Simulation summary

GeSnO4 [Cmmm] / BLYP / V/N 11.8 Å³/atom
TiPt3Si3Ge [Pm], [010] axis strained uniaxially by -1% / GGA-PBE / V/N 15.9 Å³/atom
ilmenite-type MnSnO3 / GGA-PBE / V/N 12.4 Å³/atom; vs expt.: volume 12.02 Å³/atom (diffraction)
SnGeTe2 [Pm] / LDA / V/N 28.7 Å³/atom
SrCu2O2 (strontium copper oxide) [I41/amd], biaxial ε∥ = -2%, (110) plane / GGA-PBE / V/N 15.0 Å³/atom
CdGeO3 [R-3c], -1% biaxial strain in the (0001) plane / GGA-PBEsol / V/N 10.3 Å³/atom; vs expt.: unstrained CdGeO3 (C2/c): volume 12.98 Å³/atom (diffraction)
Ca2SrSnF8 [P4mm] / PET-MAD-S 1.6+D3(BJ) (machine-learned potential) / V/N 14.8 Å³/atom
TiZrO4 (titanium zirconium oxide) [P21/m] / GGA-PBE / V/N 11.1 Å³/atom